| Compound | Space group | Case | lab value | Functional | Remark | Result |
|---|---|---|---|---|---|---|
| a shorted capacitor of tetragonal (P4mm) BaTiO3 (001) between Rh(001) electrodes | - | 17 cation planes thick, ending in TiO2, fcc Rh strained to fit the film, abrupt single-domain model | - | RPBE on r²SCAN+rVV10 geometries | the same calculation in HSE06 missed its lab check; carriers spilled into the film in r2SCAN+rVV10, so barriers and fields reflect a pinned band edge, not the interface | electron barrier (interface that the polarization points away from) 0.27 eV; electron barrier (interface that the polarization points toward) -0.29 eV; hole barrier (interface that the polarization points away from) 1.62 eV; hole barrier (interface that the polarization points toward) 2.18 eV |
| Mo (molybdenum) | Im-3m | substitutional Si (Mo site) at the mixed-character 1/2⟨111⟩ dislocation with 71° between line and Burgers vector, Burgers vector b = 1/2⟨111⟩, ξ = ⟨111⟩, glide on (110), linear defect density of 1 per 8.1 Å | - | PBEsol | - | distance from Si to its nearest atom (in the bulk) 2.71 Å; Löwdin charge of Si (in the bulk) -0.34 e |
| Cl-passivated Si0.5Ge0.5(100)-2×1 (1 Cl/dimer atom) at an added O coverage of 0.8 atoms nm⁻² | - | removal of one surface atom as GeO(g), 1.23 nm^2 surface supercell | - | rev-vdW-DF2//r²SCAN+rVV10 | not checked against measurements; a rebuilt layer, which a real surface needn't reach; an upper bound; one random arrangement of the alloy | removal energy (at the easiest site found, with any ligands taken from the surface) 4.60 eV |
| Al3Sc (scandium trialuminide) | Pm-3m | Ga_Al at the (111) APB, displacement vector 1/2[1-10], relative to its bulk site | - | r²SCAN (VASP) | not checked against measurements | site energy (1.1 Å from the fault's middle, beside 8 Al and 4 Sc) 0.005 eV; site energy (1.1 Å from the fault's middle, beside 9 Al and 3 Sc) 0.077 eV; site energy (3.5 Å from the fault's middle, beside 4 Sc and 8 Al) -0.029 eV; site energy (10.6 Å from the fault's middle, beside 4 Sc and 8 Al) 0.001 eV |
| gas-phase dissociation SnH3(iPr) → SnH2(iPr) + H | - | - | - | r²SCAN-D4//ωB97X-D3(BJ) | not checked against measurements | bond dissociation energy at 0 K 3.08 eV |
| polar orthorhombic (Pca21) Hf0.5Zr0.5O2 with Mg on 3.12% of the cation sites and compensating vacancies on 1.56% of the O sites | - | (111) film at -1% biaxial strain, one quasi-random Zr16Hf15MgO63 cell | - | LDA | not checked against measurements | computed band gap (counting any defect levels) 3.66 eV |
| loss of one Br atom from adsorbed SiBr2Cl2 to the surface, forming SiBrCl2* and Br*, on Si-terminated TaSi2(10-12) | - | - | - | rev-vdW-DF2 | - | Si-Br distance in the transition state (breaking bond) 2.36 Å; magnitude of the transition state's imaginary frequency (rigid slab) 85 cm-1; net Bader charge on the adsorbate in the transition state -0.21 e; zero-point correction to the forward barrier -0.02 eV |
| Ga2O3 with an amorphous structure | - | Ga atom (bonded to 5 O at 1.89 to 2.01 Å), non-defective cell, melt-quench realization 1 | - | LAK on r²SCAN geometries | such values missed their lab check; a learned potential made the glass | quadrupole coupling C_Q of ⁷¹Ga 11.8 MHz |
| HfZrO4 (HZO) | Pc | Zr vacancy (V_Zr), total spin moment of 1 μB in the -1 charge state and 0 μB in the -2 charge state | - | HISS | such values missed their lab check | relaxation energy (charge -1, from the geometry of charge -2) 1.65 eV; Huang Rhys factor (charge -1, from the geometry of charge -2) 39; effective phonon energy (charge -1, along the -1/-2 configuration coordinate) 39 meV; relaxation energy (charge -2, from the geometry of charge -1) 1.71 eV; Huang Rhys factor (charge -2, from the geometry of charge -1) 38; effective phonon energy (charge -2, along the -1/-2 configuration coordinate) 41 meV |
| In-Ga-Zn oxide (amorphous, 2:1:1 metal atomic ratio) | - | H atom (neighbours In at 1.87 Å (which has 4 O), In at 2.10 Å (4 O); nearest O at 2.67 and 2.73 Å) at an O vacancy holding one H (charge +1; as H on metal; the missing O was bonded to 2 In and 1 Ga; nearest metals In at 2.1 Å, In at 2.4 Å, Zn at 2.6 Å, Ga at 2.7 Å and Zn at 3.1 Å) | - | HSE06 on r²SCAN geometries | such values missed their lab check, which had only other elements; a learned potential made the glass | quadrupole coupling C_Q of ²H 0.039 MHz; field-gradient asymmetry η 0.44 |
| NiCuSb2 | P-3m1 | - | - | r²SCAN + Boltzmann transport | this method missed its lab check | phonon-limited resistivity at 673 K (along a) 18.6 μΩ cm; phonon-limited resistivity at 673 K (along c) 31.8 μΩ cm; phonon-limited resistivity at 673 K (averaged over directions) 21.6 μΩ cm |
| gaseous Ni(CO)2(NMe3) | - | name: dicarbonyl(trimethylamine)nickel | - | ωB97M-V//ωB97X-D3(BJ) | not checked against measurements; the double hybrid and the other functionals disagree | vertical ionization energy 6.81 eV; adiabatic ionization energy 6.16 eV |
| periodic bulk crystal of AlF3 | R-3c | etch reaction AlF3(s) + en(g) → AlF3(en)(g) (en = ethylenediamine) | - | HSE06-D3(BJ)//r²SCAN+rVV10 | only r2SCAN+rVV10 has a lab check's verdict | overall reaction energy per atom removed 1.05 eV |
| InGaZnO4 with an amorphous structure | - | O atom (bonded to 1 In, 1 Ga and 1 Zn at 1.80 to 2.10 Å), non-defective cell, melt-quench realization 3 | - | HSE06 on r²SCAN geometries | such values missed their lab check; a learned potential made the glass | quadrupole coupling C_Q of ¹⁷O 5.73 MHz |
| polar orthorhombic (Pca21) HfO2 with Sn on 6.25% of the cation sites | - | stress-free, one quasi-random Hf30Sn2O64 cell | - | r2SCAN | not checked against measurements | lattice constant a 5.255 Å; lattice constant b 5.027 Å; lattice constant c 5.062 Å |
| In-Ga-O in the amorphous phase (In:Ga at. ratio 3:1) | - | O atom (bonded to 4 In at 2.12 to 2.25 Å), non-defective cell, melt-quench realization 3 | - | r2SCAN | such values missed their lab check; a learned potential made the glass; the sign means little, as η is near 1 | quadrupole coupling C_Q of ¹⁷O -1.47 MHz; field-gradient asymmetry η 0.92 |
| NiSi | Pnma | interstitial He, under 1 bar of He, if no compound forms | - | r2SCAN | not checked against measurements | log10 of the solubility in He atoms per host atom (100 °C) -61.3; log10 of the solubility in He atoms per host atom (400 °C) -37.1; log10 of the solubility in He atoms per host atom (800 °C) -25.8 |
| alpha-aluminium oxide | R-3c | La at the Al position (La_Al), charge state 0, optimized geometry with off-center La, 1E20 defects/cc | - | r²SCAN + T-matrix and Boltzmann transport | this method missed its lab check | mean phonon-defect scattering rate (2 THz) 2.7 ns⁻¹; mean phonon-defect scattering rate (3 THz) 44 ns⁻¹; mean phonon-defect scattering rate (4 THz) 340 ns⁻¹; mean phonon-defect scattering rate (6 THz) 130 ns⁻¹; mean phonon-defect scattering rate (8 THz) 150 ns⁻¹; mean phonon-defect scattering rate (12 THz) 230 ns⁻¹ |
| F_O in amorphous In-Ga oxide (In:Ga = 1:5) | - | at an O site with original Ga–O bond lengths of 1.85, 1.85 and 1.89 Å, E_F at the CBM, referenced to ½F2 and ½O2 | - | HISS | a learned potential made the glass; not checked against measurements; one site in one model | formation energy (charge +1) 0.61 eV |
| distorted cubic TaN(100) without adsorbates | - | surface Ta atom (bonded to 5 N, and to O of the adsorbate; 0.7 Å below the adsorbate-free surface's top heavy atom) beside intact adsorbed H2O, θ = 0.65 nm⁻² | - | PBEsol ΔSCF on r²SCAN+rVV10 geometries | its lab check passed, but had no case like this; the thin slab distorts; the surface is metastable, as it has a lower form; the slab is probably too thin, so it may be 0.4 eV off; its calibration, in a metal, may not carry over; at best metastable, as a reacted form is lower | core-level Ta 4f7/2 binding energy (from the Fermi level, calibrated to one measured line) 23.75 eV |
| gas-phase dissociative electron attachment e⁻ + WO(NMe2)2 → WO(NMe2)⁻ + NMe2 | - | - | - | ωB97M-V//ωB97X-D3(BJ) | not checked against measurements; a ground state's spin is unsure | thermochemical threshold energy at 0 K 2.95 eV |
| CH2CCH* → CH2C* + CH* on Al/Rh-terminated RhAl(110) | - | - | - | RPBE//rev-vdW-DF2 | - | activation barrier from the adsorbed reactant 1.81 eV |
| NiAl | Pm-3m | (501) surface, unreconstructed, vicinal to Al-ended (100), second lowest-energy edge termination in PBEsol at midway chemical potentials, whose least coordinated atom is Al with 6 neighbours, with 0.5 more Al atoms per period than the crystal and its terraces would have | NiAl (CsCl structure (B2), Pm-3m): work function 4.81 eV ((110) face, photoemission low-energy cutoff) | LDA on rescaled PBEsol geometries | not checked against measurements | work function 4.22 eV |
| the reaction CH2N(CH2)CHC(CH2)O* → CH2NCHC(CH2)O* + CH2* on Cu(111) | - | - | - | RPBE//rev-vdW-DF2 | not checked against measurements | reaction energy (each species adsorbed separately) 0.63 eV |